Computed values

With r2SCAN+rVV10, we obtain for InGaTe2 (P21/c) a theoretical band gap E_g of 0.62 eV.

Calculations on wurtzite cobalt(II) oxide (P63mc) with r2SCAN+U yield a theoretical band gap E_g of 1.33 eV.

Calculations on LaAu2Al2 (P4/nmm) with r2SCAN meta-GGA yield a theoretical band gap E_g of 0.00 eV.

With HSE06+D3, we obtain for TlYSe2 (P63/mmc) a theoretical band gap E_g of 1.65 eV.

Calculations on SnNbO4 (Cm) with r2SCAN meta-GGA yield a theoretical band gap E_g of 1.27 eV.

With HSE06 hybrid DFT, we obtain for lithium perrhenate (I41/acd) a theoretical band gap E_g of 5.54 eV.

Calculations on HgZnBeTe3 (Imm2) with HSE06 hybrid DFT yield a theoretical band gap E_g of 1.69 eV.

With HSE06 hybrid DFT, we obtain for Mg2ZnO3 (Cmc21) a theoretical band gap E_g of 4.29 eV.

Calculations on Bi2Si2O7 (C2/m) with G0W0 with spin-orbit coupling yield a theoretical band gap E_g of 3.75 eV.

With HSE06 hybrid DFT, we obtain for BaAgPO4 (P21/c) a theoretical band gap E_g of 4.31 eV.

Calculations on BaMg2O3 (Immm) with HSE06 hybrid DFT yield a theoretical band gap E_g of 4.71 eV.

Calculations on Zr35TiNi11BiN12 (Pmm2) with r2SCAN meta-GGA yield a theoretical band gap E_g of 0.00 eV.

With HSE06 hybrid DFT, we obtain for LiVMoO6 (P-1) a theoretical band gap E_g of 4.33 eV.

Calculations on Bi2GeTeO8 (P-1) with HSE06 hybrid DFT yield a theoretical band gap E_g of 4.11 eV.

With HSE06 hybrid DFT, we obtain for ZrGe8Si3Se24 (P1) a theoretical band gap E_g of 2.26 eV.

Calculations on BaBe2As2 (I4/mmm) with HSE06 hybrid DFT yield a theoretical band gap E_g of 0.66 eV.

Calculations on MoTeF12 (P21/m) with HSE06 hybrid DFT yield a theoretical band gap E_g of 5.99 eV.

Calculations on CaMg4O5 (I4/m) with HSE06 hybrid DFT yield a theoretical band gap E_g of 5.99 eV.

Measurements on Ca2PbO4 (Pbam) find an optical gap of 2.94 eV (from a Tauc plot, at an unstated temperature, by diffuse reflectance, on a powder). With HSE06 hybrid DFT, we obtain for calcium plumbate (Pbam) a theoretical band gap E_g of 2.87 eV.

As measured, Ho2S3 (monoclinic, P21/m) has a band gap of 2.58 eV. With HSE06 hybrid DFT, we obtain for holmium(III) sulfide (R-3c) (remark: 4f levels left out) a theoretical band gap E_g of 3.43 eV.

With HSE06 hybrid DFT, we obtain for TiOI2 (Cmc21) a theoretical band gap E_g of 2.82 eV.

Calculations on scheelite-type calcium tungstate with HSE06 hybrid DFT yield a theoretical band gap E_g of 5.71 eV.

Calculations on K2Pt2Te (Fmmm) with HSE06 hybrid DFT yield a theoretical band gap E_g of 0.00 eV.

Calculations on BaWS4 (Pnma) with DD-RSH-CAM with spin-orbit coupling yield a theoretical band gap E_g of 2.87 eV.

In experiments on Al0.5In0.5P (alloy, F-43m), the smallest direct gap is 2.69 eV (film, 5 K). With HSE06 hybrid DFT, we obtain for InAlP2 (Cm) a theoretical band gap E_g of 2.33 eV.

With r2SCAN+rVV10, we obtain for CuCd2AlTe4 (I-4) a theoretical band gap E_g of 1.24 eV.

Calculations on W8Sb16O47S (P1) with r2SCANh yield a theoretical band gap E_g of 2.01 eV.

With r2SCAN0, we obtain for RbCa23BiZr3O32 (Cm) a theoretical band gap E_g of 5.16 eV.

With r2SCAN meta-GGA, we obtain for Ti3Os4Ge (Im-3m) a theoretical band gap E_g of 0.00 eV.

Calculations on HoZnPO (R-3m) with HSE06 hybrid DFT (remark: 4f levels left out) yield a theoretical band gap E_g of 1.91 eV.

With r2SCAN meta-GGA, we obtain for AcAl3 (Cmcm) a theoretical band gap E_g of 0.00 eV.

When CuBS2 (I-42d) is measured, the band gap is 3.61 eV (powder, UV-Vis diffuse reflectance). With HSE06 hybrid DFT, we obtain for CuBS2 (P21/c) a theoretical band gap E_g of 1.76 eV.